[r2SCAN] ScZr₃O (space group Pm3̄m, No. 221): volume = 18.8 Å³ per atom
[r2SCAN+rVV10] K₇Al₂Sb₅ (101̄) surface (space group P2₁/m, No. 11): surface energy = 0.39 J/m²
[HSE06] wolframite InTaO₄ (remark: without LO-TO splitting): top optical phonon = 831 cm⁻¹ [expt.: highest zone-centre phonon 829 cm⁻¹ (powder, Raman scattering)]
[r2SCAN+rVV10] CrOBr (space group Pmmn): density = 4.73 g/cm³, energy above competing phases = 63 meV/atom, cohesive energy = 4.49 eV/atom
[r2SCAN+rVV10] BaGdCl5 (space group C2/c): energy of formation = -2.85 eV per atom
[r2SCAN+rVV10] Ca2In (space group Pnma): shear modulus = 18 GPa, Young's modulus = 46 GPa
[r2SCAN] HfZr₂Pt₉ (space group P4/mmm, No. 123): bulk modulus = 245 GPa
[the RPA on formation and cohesion (on r2SCAN's orbitals)] alumotantite (AlTaO₄): formation energy by the RPA = -3.19 eV per atom, cohesive energy by the RPA = 6.71 eV per atom